Task: estimate the PBEsol result for TiSnS4 (Imma).
Answer: lattice parameter along the a axis 6.844 angstrom, lattice parameter b 7.323 angstrom and c lattice constant 10.16 angstrom

Q: What does PBE give for the point defect H<sub>i</sub><sup>×</sup> in CuAu-ordered Ga<sub>0.5</sub>Al<sub>0.5</sub>N (32 atoms per supercell, pure elements as reference) (remark: doubtful: it includes the strain energy of another functional's geometry)?
A: The ΔE<sub>f</sub> is 3.33 eV.

Task: estimate the PBEsol result for the FeNi<sub>2</sub>Pt (110) surface (Pmmm) (6.3 Å thick film).
Answer: magnetization M 1.19 μ_B/atom

Task: estimate the PBE result for the Pb<sub>3</sub>SeTe<sub>2</sub> (11-20) surface (P-3m1) (9.1 Å thick film).
Answer: valence band maximum below the vacuum level 4.80 eV

Q: What does PBE give for L11 CuNi?
A: The magnetization M is 0.08 μ_B/atom.

Q: What does LDA give for a two-dimensional (2D) nanosheet of scandium(III) chloride (R-3) (2 layers thick)?
A: The cleavage energy is 0.16 J m⁻².

Task: estimate the PET-MAD-S 1.6 (machine-learned potential) result for the (111) surface of MoIr3 (Pm-3m) (4.4 Å film).
Answer: surface energy σ 2.52 J m⁻²

Task: estimate the PBEsol result for a neutral P-on-As antisite (site 2 of 3) in In2Al3P2As3 (R3m) (30-atom cell, from the pure elements).
Answer: ΔE<sub>f</sub> -0.13 eV

Task: estimate the PBE result for Hf substituting for Ti in C54 TiSi2 (Fddd) (8.33% Hf).
Answer: lattice parameter along the a axis 4.825 angstrom, lattice parameter b 8.292 angstrom, c lattice constant 8.603 angstrom, average of the 10 shortest interatomic distances from the doping site 2.741 angstrom and per-atom volume change ΔV/V<sub>0</sub> 1.270 %

Task: estimate the PBEsol+D3(BJ) result for Al<sub>2</sub>As<sub>5</sub>Ga<sub>4</sub>Sb (P3m1).
Answer: calculated energy separation between the highest filled and lowest empty states 0.000 eV

Q: What does MACE-MPA-0 (machine-learned potential) give for AgAuRe2O8 (I-4)?
A: The volume is 16.0 Å³ per atom.

Q: What does PBE0 give for the point defect C<sub>N</sub> in boron nitride (I-4m2) (-2% biaxial strain in the (001) plane, 1/16 doping) (remark: doubtful)?
A: The M<sub>tot</sub> per cell is 0.000 Bohr magnetons and the max. atomic spin moment m<sub>s</sub> is 0.000 Bohr magnetons.

Task: estimate the HSE03 result for Ge2Si3 (C2/m).
Answer: calculated largest energy gap near the Fermi level 0.922 eV and calculated energy separation between the highest filled and lowest empty states 0.922 eV

Q: What does PBE+D3(BJ) give for the point defect As<sub>Te</sub> (6-fold site) in diindium tritelluride (R-3m) (site fraction 1/21)?
A: The lattice parameter along the a axis is 4.262 angstrom, the c lattice constant is 27.85 angstrom, the average of the 6 shortest interatomic distances from the doping site is 2.928 angstrom and the per-atom volume change ΔV/V<sub>0</sub> is -1.634 %.

Task: estimate the SevenNet-0 (machine-learned potential) result for ordered Hf<sub>0.25</sub>Ti<sub>0.75</sub>O<sub>2</sub> (I-42m) (remark: doubtful: the cell and its end members may not have kept one structure).
Answer: mixing energy relative to HfO<sub>2</sub> and TiO<sub>2</sub> in the P42/nmc structure -5.191 meV/atom

Task: estimate the rSCAN result for a neutral Si-on-Ge antisite (site 2 of 5) in SiGe7 (Amm2) (32-atom cell).
Answer: calculated largest energy gap near the Fermi level 0.288 eV and calculated energy separation between the highest filled and lowest empty states 0.288 eV

Task: estimate the PBE result for Au<sub>7</sub>Cs<sub>4</sub>Sn<sub>2</sub> (R-3m) (remark: doubtful: it includes the strain energy of another functional's geometry).
Answer: formation energy per atom -0.35 eV/atom

Task: estimate the PBE+D3(BJ) result for the (001) surface of CsI3 (Pnma) (15.1 Å film).
Answer: electron affinity χ 4.10 eV

Task: estimate the revPBE result for NiPd (C2/m).
Answer: DOS near E<sub>F</sub> (about ±0.4 eV) 1.415 states/eV per atom, DOS spin polarization near E<sub>F</sub> -61.83 % and max. atomic spin moment m<sub>s</sub> 0.799 Bohr magnetons

Q: What does MACE-MPA-0 (machine-learned potential) give for C<sub>3</sub>Ge<sub>3</sub>Si<sub>8</sub>Sn<sub>2</sub> (P3m1) (remark: doubtful: it relaxed to a cell whose proportions differ from the given one's by over 8%)?
A: The bulk modulus is 69 GPa.

Task: estimate the HSE06@PBE result for a sheet of α-GeSe (Pnma) (2 layers).
Answer: calculated band-gap energy 1.50 eV
In experiments on GeSe (Pnma), the band gap is 1.26 eV (nanostructure, 4 layers, diffuse reflectance).

Task: estimate the PBE result for TiCo (P4/mmm) (remark: doubtful: the cell and its end members may not have kept one structure).
Answer: mixing enthalpy (reference states: Ti and Co, both in space group Fm-3m) -427.6 meV/atom

Task: estimate the PBEsol result for the (100) surface of RhCuAl4 (I422) (8.9 Å film) (remark: doubtful: it includes the strain energy of another functional's geometry).
Answer: surface energy σ 1.87 J m⁻²

Task: estimate the PBE+D3 result for CdCl<sub>4</sub>Li<sub>2</sub> (Fd-3m).
Answer: m<sub>e</sub>* 0.41 mₑ

Q: What does GFN1-xTB (tight binding) give for Si2GeC (P-4m2)?
A: The DOS near E<sub>F</sub> (about ±0.4 eV) is 0.112 states/eV per atom and the maximum zone-centre vibrational frequency of the computational cell is 491.6 cm-1.

Q: What does PBEsol give for the corundum-type indium(III) oxide (0001) surface (9.7 Å thick film)?
A: The valence band maximum below the vacuum level is 6.59 eV.
Measurements on In2O3 (Ia-3) find an ionisation energy of 8.15 eV.

Q: What does PBEsol give for Al<sub>8</sub>CoCuPt<sub>2</sub> (Cmmm)?
A: The volume is 16.5 Å³ per atom.

Q: What does PBE give for the tetragonal lanthanum niobate (001) surface (8.6 Å thick film)?
A: The electron affinity χ is 2.90 eV.

Task: estimate the PBEsol result for ordered CoSi<sub>0.25</sub>Ge<sub>0.75</sub> (R3) (-1% in-plane biaxial strain, (0001)-oriented (pseudocubic {111})).
Answer: lattice parameter along the a axis 6.351 angstrom and c lattice constant 7.882 angstrom

Task: estimate the PBE result for the point defect Te<sub>P</sub><sup>×</sup> in a sheet of PTe<sub>2</sub>TiZr (calculated in a cell of 35 atoms) (remark: doubtful).
Answer: work function 4.98 eV

Task: estimate the PET-OMat-S (machine-learned potential) result for Co<sub>3</sub>S<sub>2</sub>Sn<sub>2</sub> (R-3m).
Answer: volume 15.8 Å³ per atom
In experiments on it, the volume is 15.54 Å³/atom (diffraction).

Task: estimate the PBE+D3(BJ) result for Ag<sub>4</sub>Al<sub>5</sub>Cu (P-6m2).
Answer: DOS near E<sub>F</sub> (about ±0.4 eV) 0.263 states/eV per atom